According to DFT (r2SCAN), Cr₂VS₄ (chromium vanadium sulfide) (No. 12) has a largest atomic moment of 2.61 μB, a magnetisation of 0.00 T and a lead of parallel spins over the best other order of -101 meV per magnetic atom. Experimentally, AgNiO2 (2H delafossite, charge-ordered tripled cell, P6322) has an ordered moment of 1.552 μB (for Ni, 4 K, neutron powder diffraction). At the r2SCAN+U level, 3R-AgNiO₂ shows a largest atomic moment of 1.26 μB, a magnetisation of 0.25 T, a size of the spin polarisation at Fermi level of 100 % and a lead of parallel spins over the best other order of 21 meV per magnetic atom. At the hybrid DFT (HSE06) level, BaTcO₃ (barium technetium oxide) (No. 221) shows a largest atomic moment of 1.62 μB, a magnetisation of 0.00 T and a lead of parallel spins over the best other order of -376 meV per magnetic atom. At the r2SCAN+U level, Ra₂BiFeO₆ (radium bismuth iron oxide) (No. 225) shows a largest atomic moment of 3.94 μB, a magnetisation of 0.00 T and a lead of parallel spins over the best other order of -123 meV per magnetic atom. According to DFT (r2SCAN), V₅Co₄Ge₄ (vanadium cobalt germanide) (No. 121) has a largest atomic moment of 0.91 μB, a magnetisation of 0.07 T, a size of the spin polarisation at Fermi level of 94 % and a lead of parallel spins over the best other order of 4 meV per magnetic atom. At the DFT (r2SCAN) level, CaZr₂N₂ (calcium zirconium nitride) (No. 164) shows a largest atomic moment of 0.11 μB, a magnetisation of 0.11 T, a size of the spin polarisation at Fermi level of 3 % and a lead of parallel spins over the best other order of 17.5 meV per magnetic atom. At the DFT (r2SCAN) level, VOsSi (vanadium osmium silicide) (No. 62) shows a largest atomic moment of 1.24 μB, a magnetisation of 0.00 T, a size of the spin polarisation at Fermi level of 0.0 % and a lead of parallel spins over the best other order of -44 meV per magnetic atom. According to r2SCAN+U, CrVTcO₆ (chromium vanadium technetium oxide) (No. 102) has a largest atomic moment of 2.34 μB, a magnetisation of 0.76 T, a size of the spin polarisation at Fermi level of 100 % and a lead of parallel spins over the best other order of 38 meV per magnetic atom. At the r2SCAN+U level, MnPF₆ (No. 148) shows a largest atomic moment of 5.05 μB, a magnetisation of 0.00 T and a lead of parallel spins over the best other order of -14 meV per magnetic atom. According to r2SCAN+U+rVV10, MoBr₂F (No. 63) has a largest atomic moment of 1.69 μB, a magnetisation of 0.00 T and a lead of parallel spins over the best other order of -94 meV per magnetic atom. At the r2SCAN+rVV10 level, LiV₂F₇ (lithium vanadium fluoride) (No. 15) (remark: the magnetic order is undecided) shows a largest atomic moment of 1.50 μB, a magnetisation of 0.00 T and a lead of parallel spins over the best other order of 0.0 meV per magnetic atom. At the r2SCAN+U+rVV10 level, FeCr₂Br₆ (iron chromium bromide) (No. 58) shows a largest atomic moment of 3.59 μB, a magnetisation of 0.20 T and a lead of parallel spins over the best other order of -17 meV per magnetic atom. According to DFT (r2SCAN), LiAgF₃ (lithium silver fluoride) (No. 29) has a largest atomic moment of 0.48 μB, a magnetisation of 0.00 T and a lead of parallel spins over the best other order of -66 meV per magnetic atom. At the DFT (r2SCAN) level, NaCrF6 (R-3) (remark: the magnetic order is undecided) shows a largest atomic moment of 0.84 μB, a magnetisation of 0.11 T and a lead of parallel spins over the best other order of 0.0 meV per magnetic atom. At the r2SCAN+U level, CoP₂O₆ (No. 5) (remark: the magnetic order is undecided) shows a largest atomic moment of 2.55 μB, a magnetisation of 0.00 T and a lead of parallel spins over the best other order of 0.0 meV per magnetic atom. At the r2SCAN+U level, Y₂MnCrO₆ (yttrium manganese chromium oxide) (No. 14) shows a largest atomic moment of 3.30 μB, a magnetisation of 0.00 T and a lead of parallel spins over the best other order of -4 meV per magnetic atom. At the DFT (r2SCAN) level, MoFeP (molybdenum iron phosphide) (No. 62) shows a largest atomic moment of 0.44 μB, a magnetisation of 0.00 T, a size of the spin polarisation at Fermi level of 0.0 % and a lead of parallel spins over the best other order of -4.4 meV per magnetic atom. According to DFT (r2SCAN), intermetallic ThMn₂Cu₂ (No. 139) has a largest atomic moment of 3.92 μB, a magnetisation of 0.00 T, a size of the spin polarisation at Fermi level of 0.0 % and a lead of parallel spins over the best other order of -55.4 meV per magnetic atom. At the r2SCAN+U level, Mn₃ScAl₄O₁₂ (manganese scandium aluminum oxide) (No. 204) shows a largest atomic moment of 3.36 μB, a magnetisation of 0.00 T and a lead of parallel spins over the best other order of -8 meV per magnetic atom. At the DFT (r2SCAN) level, LuZr₂N₂ (lutetium zirconium nitride) (No. 166) shows a largest atomic moment of 0.05 μB, a magnetisation of 0.06 T, a size of the spin polarisation at Fermi level of 39 % and a lead of parallel spins over the best other order of 3 meV per magnetic atom. Measurements on MnPS3 (C2/m) find an ordered moment of 4.43 μB (monoclinic layered, antiferromagnetic, for Mn, neutron powder diffraction). According to DFT (r2SCAN), MnPS₃ (No. 12) has a largest atomic moment of 4.36 μB, a magnetisation of 0.00 T and a lead of parallel spins over the best other order of -54 meV per magnetic atom. At the r2SCAN+U level, CoSi₂O₅ (No. 66) shows a largest atomic moment of 2.50 μB and a lead of parallel spins over the best other order of -18 meV per magnetic atom. According to DFT (r2SCAN), NpTc2Al (Fm-3m) has a largest atomic moment of 2.96 μB, a magnetisation of 0.48 T, a size of the spin polarisation at Fermi level of 15 % and a lead of parallel spins over the best other order of 91 meV per magnetic atom. According to DFT (r2SCAN), Ni₂FeS₄ (nickel iron sulfide) (No. 227) has a largest atomic moment of 3.18 μB, a magnetisation of 0.19 T and a size of the spin polarisation at Fermi level of 58 %. According to DFT (r2SCAN), Mn₃Fe₈SiS₁₆ (No. 115) has a largest atomic moment of 3.85 μB, a magnetisation of 0.53 T, a size of the spin polarisation at Fermi level of 99 % and a lead of parallel spins over the best other order of -221 meV per magnetic atom. At the r2SCAN+rVV10 level, CsVH3 (Ama2) shows a largest atomic moment of 1.91 μB, a magnetisation of 0.00 T and a lead of parallel spins over the best other order of -46 meV per magnetic atom. According to r2SCAN+U, Ni2MnTeO6 (R3) has a largest atomic moment of 4.15 μB, a magnetisation of 0.54 T and a lead of parallel spins over the best other order of -14 meV per magnetic atom. At the r2SCAN+U level, Cs₅Co₃O₈ (cesium cobalt oxide) (No. 5) (remark: the magnetic order is undecided) shows a largest atomic moment of 2.88 μB, a magnetisation of 0.20 T and a lead of parallel spins over the best other order of -237 meV per magnetic atom. According to DFT (r2SCAN), KTcO₃ (potassium technetium oxide) (No. 221) has a largest atomic moment of 0.70 μB, a magnetisation of 0.00 T, a size of the spin polarisation at Fermi level of 0.0 % and a lead of parallel spins over the best other order of -33 meV per magnetic atom. According to r2SCAN+rVV10, KMoCl₄ (potassium molybdenum chloride) (No. 2) has a largest atomic moment of 1.76 μB, a magnetisation of 0.00 T and a lead of parallel spins over the best other order of -224 meV per magnetic atom. As measured, CrS (monoclinic, C2/c) has an ordered moment of 3.4 μB (for Cr, neutron diffraction). According to DFT (r2SCAN), CrS (chromium sulfide) (No. 160) has a largest atomic moment of 3.12 μB, a magnetisation of 0.00 T, a size of the spin polarisation at Fermi level of 0.0 % and a lead of parallel spins over the best other order of -170.5 meV per magnetic atom. At the DFT (r2SCAN) level, Li4MnO3 (R-3m) shows a largest atomic moment of 4.23 μB, a magnetisation of 0.00 T and a lead of parallel spins over the best other order of -26 meV per magnetic atom.